Simulation summary

compound & symmetry & functional & remark & energy of formation [eV/atom] & lab value \\
\hline
antifluorite Li$_{2}$Se & - & PET-MAD (a learned potential that was trained on r2SCAN), at its own relaxed structure and not DFT's & - & -1.4 & formation enthalpy = -434.1 kJ/mol (298 K, average of two measurements, calorimetry) \\
B11 AgZr & - & r2SCAN & - & -0.1 & - \\
Ba$_{3}$Bi$_{2}$O$_{9}$Te & P-3c1, No. 165 & HSE06, corrected for spin-orbit coupling & - & -1.8 & - \\
calcium zinc nitride CaZn$_{2}$N$_{2}$ & P-3m1, No. 164 & PBE0 & - & -0.4 & - \\
rock-salt HRb & Fm-3m, No. 225 & PBEsol & - & -0.2 & formation enthalpy = -52.3 kJ/mol (powder, tabulated standard enthalpy of formation) \\
ordered Ba$_{0.5}$Sr$_{0.5}$TiO$_{3}$ & Fm-3m, No. 225 & B3LYP & - & -3.4 & - \\
AlB2-type B$_{2}$Mg & P6/mmm, No. 191 & vdW-DF2 & - & -0.1 & formation enthalpy = -55.66 kJ/mol, or -0.1923 eV/atom (calorimetry) \\
palladium selenide PdSe & P4$_{2}$/mbc, No. 135 & OFR2 & - & -0.4 & - \\
C14 Laves phase Fe$_{2}$Nb & P6$_{3}$/mmc, No. 194 & LDA & - & -0.2 & formation enthalpy = -11.1 kcal/mol (298 K) \\
t-Na$_{3}$PS$_{4}$ & - & optB88-vdW & - & -1.0 & - \\
monoclinic NiP$_{2}$ & - & r2SCAN+D3 & D3 may have made this false & -0.4 & formation enthalpy = -40 kcal/mol (298 K) \\
alpha-BW & I4$_{1}$/amd, No. 141 & optB88-vdW & - & -0.3 & formation enthalpy = -63 kJ/mol (α, tetragonal Bg α-MoB-type, 298 K) \\